Computed values

According to MACE-MPA-0 (machine-learned potential), Pt5Cd in No. 123 (remark: without LO-TO splitting) has a top zone-centre optical mode of 170 1/cm. At the PBEsol level, In3AlSb2As2 in C2 (at 1 GPa) (remark: without LO-TO splitting) shows a top zone-centre optical mode of 340 1/cm. At the r2SCAN level, Ba2ZnSeO6 in Fm-3m (-1.2% biaxial strain in the (001) plane) (remark: without LO-TO splitting) shows a top zone-centre optical mode of 646 1/cm. At the PBEsol level, Cu3Au-type PdCu3 (P = 3 GPa) (remark: without LO-TO splitting) shows a top zone-centre optical mode of 258 1/cm. At the SevenNet-l3i5 (machine-learned potential) level, Li2BaGeO4 in No. 121 (remark: without LO-TO splitting) shows a top zone-centre optical mode of 672 1/cm. According to PBEsol, FeB-type TiSi (+0.8% (100) biaxial strain) (remark: without LO-TO splitting) has a top zone-centre optical mode of 456 1/cm. At the SevenNet-l3i5 (machine-learned potential) level, CaMn2As2 in No. 164 (under biaxial strain of +3% in the (0001) plane, other dimensions fixed) (remark: not the ground state; without LO-TO splitting) shows a top zone-centre optical mode of 230 1/cm. At the PBEsol level, V2GaC in P63/mmc (+3.6% uniaxial strain along [11-20]) (remark: without LO-TO splitting) shows a top zone-centre optical mode of 729 1/cm. At the HSE06 level, MgMn2Hg2Te5 in Imm2 (on the lattice of MgCd2Hg2Te5) (remark: without LO-TO splitting) shows a top zone-centre optical mode of 261 1/cm. At the PET-OMAD-S (machine-learned potential) level, CaH2 in No. 225 (remark: without LO-TO splitting) shows a top zone-centre optical mode of 956 1/cm. At the PBEsol level, Sr2Au3Si in No. 166 (remark: without LO-TO splitting) shows a top zone-centre optical mode of 200 1/cm. According to HSE03, Mo2IrSi3 in No. 123 (remark: without LO-TO splitting) has a top zone-centre optical mode of 378 1/cm. At the Stillinger-Weber (force field) level, CdZn3Se2Te2 in No. 6 (under biaxial strain of -3.6% in the (010) plane, other dimensions fixed) (remark: without LO-TO splitting) shows a top zone-centre optical mode of 325 1/cm. According to r2SCAN, Cd6SeTe5 in No. 156 (remark: without LO-TO splitting) has a top zone-centre optical mode of 184 1/cm. At the HSE06 level, NiWO4 in P2/c (remark: not the ground state; without LO-TO splitting) shows a top zone-centre optical mode of 915 1/cm. As measured, NiWO4 (P2/c) has a highest zone-centre phonon of 890 cm⁻¹ (wolframite, monoclinic P2/c, powder, Raman spectroscopy). At the MACE-MPA-0 (machine-learned potential) level, RbInO2 in No. 160 (remark: without LO-TO splitting) shows a top zone-centre optical mode of 431 1/cm.